Computed values

Cl₄HgK₂(001) surface (space group #12), 20.6 Å film by HSE06 → calculated E_g (direct) 4.151 eV
CuLuO₂(11-20) surface (space group #166), 6.8 Å film by r²SCAN → calculated E_g (direct) 2.370 eV
CdPb₃SeTe₃(010) surface (space group #8), 8.8 Å film by HSE06 → calculated E_g (direct) 1.489 eV
GeSeSnTe (space group #6) by rSCAN → calculated E_g (direct) 0.840 eV
MgO₃Zn₂(11-20) surface (space group #164), 9.0 Å film by TM → calculated E_g (direct) 0.780 eV; vs lab value: MgO3Zn2 (alloy, P63mc): band gap = 3.99 eV (film, optical transmission)
ClCsO₃(11-20) surface (space group #160), 12.7 Å film by HSE06@PBE → calculated E_g (direct) 6.892 eV
Cd₂SSe(010) surface (space group #59), 11.0 Å film by HSE06 → calculated E_g (direct) 0.995 eV
SnSSe (space group C2/c), sheet, 1 layer by mBEEF → calculated E_g (direct) 1.727 eV
CdHg₂SeTe₂(100) surface (space group #44), 9.0 Å film by HISS+SOC → calculated E_g (direct) 1.432 eV
AuBr₄Tl (space group #12), two-dimensional structure, 1 layer by HSE06 → calculated E_g (direct) 1.808 eV
As₂Ga₂In₃Sb₃(11-20) surface (space group #160), 8.8 Å film by PBEsol → calculated E_g (direct) 0.805 eV
CaRb₂Se₄Zn₂(010) surface (space group #12), 6.2 Å film by LDA → calculated E_g (direct) 0.454 eV